First-principles data

Compound	Symmetry	System	expt.	Theory	Remark	Result
Co2Pt2Cu3(001)	C2/m	11.9 Å slab	-	EAM (force field)	-	surface formation energy 2.25 J m⁻²
Mg2HgZnS4	I-42m	Au substituting for Zn, 1 in 5	-	r2SCAN	-	a 5.693 angstrom; c 11.24 angstrom; mean dopant-site bond length (CN = 4) 2.473 angstrom; ΔV_atom/V_atom 0.802 %
BaNi4Ga6	P-6m2	neutral H interstitial defect, 33-site supercell	-	AM05	-	average DOS within approximately ±0.4 eV of the Fermi level 0.413 states/eV per atom
RaI4	P-1	-	-	PBEsol	-	a 5.837 angstrom; b 8.680 angstrom; c 9.015 angstrom; calculated density 5.728 g/cc; mean distance to the closest neighbouring atom 3.135 angstrom; shortest interatomic distance 2.812 angstrom
NbW2MoS8	Pmm2	Ta at the W position (site 2 of 2), 1 of 4 replaced	-	PBEsol	-	average DOS within approximately ±0.4 eV of the Fermi level 0.422 states/eV per atom
Mg2Cd3Se2Te3	F222	-	-	PBEsol	-	volume 31.4 Å³ per atom
La5YAg4	P4/mmm	(110) surface, 10.6 Å film	-	HISS	doubtful: it includes the strain energy of another functional's geometry	surface formation energy 0.82 J m⁻²
Ba2Ga3Si	Fmmm	As at the Si position, 1 of 4 replaced	-	r2SCAN+SOC	-	average DOS within approximately ±0.4 eV of the Fermi level 0.381 states/eV per atom
ordered Hg0.25Zn0.75Se0.5Te0.5	R3m	Cd at the Zn position (site 2 of 3), 1 of 12 replaced	-	HSE03	-	calculated maximum bandgap in the neighbourhood of the Fermi energy 0.322 eV; calculated E_gap (HOMO-LUMO) 0.322 eV
Zn2In2S5	R3m	Ga substituting for Zn (site 1 of 2), 1 in 8	-	HSE06+D3(BJ)	doubtful: it includes the strain energy of another functional's geometry	substitutional energy 1.63 eV
Ga2TeSe4	I4/m	-	-	PET-OMAD-S (machine-learned potential)	-	volume 25.1 Å³ per atom
SrIr2CuGa4	R-3m	-	-	r2SCAN+SOC	-	average DOS within approximately ±0.2 eV of the Fermi level 0.429 states/eV per atom
LaRuNiGa2	P4/nmm	-	-	r2SCAN+rVV10	-	formation energy -0.52 eV per atom
Sr2Ca2S3O	Imm2	-	-	HSE06	-	calculated band gap 3.57 eV
Zr4C3O	Cmmm	neutral C vacancy (site 2 of 2), 32-site supercell	-	LDA	-	average DOS within approximately ±0.4 eV of the Fermi level 0.278 states/eV per atom
CdZn2SSe2	I-4m2	-	-	PBEsol	-	electron effective mass m* 0.10 m0
ordered PbS0.4Se0.6	Immm	-	-	PBEsol	-	incompressibility 56 GPa
In2Te3	R-3c	-	In2Te3 (F-43m): volume = 35.18 Å³/atom (diffraction)	PBEsol	-	volume 32.0 Å³ per atom
Ru2IrSi3	P4/mmm	-	-	HSE06	-	average DOS within approximately ±0.4 eV of the Fermi level 0.352 states/eV per atom
trirutile NiTa2O6	-	Ag at the Ni position, 1 of 4 replaced	-	PBEsol+DMFT	-	maximum long-time d-shell magnetic moment in the paramagnetic phase 1.862 μB; largest instantaneous d-shell moment m_inst 1.902 μB
MgLa2Sn9	P4/mmm	neutral Sn vacancy (site 3 of 4), 24-atom cell, from the pure elements	-	PBEsol	doubtful	E_form 1.35 eV
WAl(101)	P4/nmm	11.3 Å slab	-	rev-vdW-DF2	-	work function Φ 4.24 eV
Ca2NI	P63/mmc	neutral N vacancy, 32-atom cell, from the pure elements	-	r2SCAN	-	E_form 4.01 eV
La2AuGe	Fm-3m	-	-	PET-OMat-S (machine-learned potential)	-	modulus of rigidity (Hill average) 17.75 GPa; Young's modulus E in the Hill approximation 48.46 GPa; second-order elastic constant C11 85.43 GPa; second-order elastic constant C12 47.06 GPa; second-order elastic constant C44 16.85 GPa; Poisson's ratio (Hill) 0.365
Hf2Ti3Ge4(010)	P2_1/c	13.7 Å slab	-	PBEsol	-	average DOS within approximately ±0.2 eV of the Fermi level 0.749 states/eV per atom
Pb6Se5Te(010)	C2/m	19.6 Å slab	-	HISS	doubtful: it includes the strain energy of another functional's geometry	surface formation energy 0.38 J m⁻²
MgLa3Zn4(10-10)	R-3m	5.8 Å slab	-	HSE06	-	average DOS within approximately ±0.2 eV of the Fermi level 0.723 states/eV per atom
In3Te2	C2/m	-	-	PBEsol	-	average DOS within approximately ±0.4 eV of the Fermi level 0.341 states/eV per atom
ordered Mg0.125Cd0.125Zn0.75S	P-42m	neutral S vacancy (next to 1 Cd and 3 Zn), 32-site supercell	-	HSE06	-	calculated maximum bandgap in the neighbourhood of the Fermi energy 2.235 eV; calculated E_gap (HOMO-LUMO) 2.235 eV
Sc4CoSb	C2/c	(110) surface, 12.8 Å film	-	SCAN+rVV10	doubtful: it includes the strain energy of another functional's geometry	surface formation energy 1.07 J m⁻²
TiSi4TaC6	P3m1	neutral C vacancy (site 6 of 6), 48-atom cell	-	r2SCAN+SOC	-	average DOS within approximately ±0.4 eV of the Fermi level 0.162 states/eV per atom
PbCdSn2Te4	P2/m	neutral Cd vacancy, 32-atom cell, chemical potentials of the pure elements	-	r2SCAN+rVV10+SOC	doubtful: it includes the strain energy of another functional's geometry	E_form 1.06 eV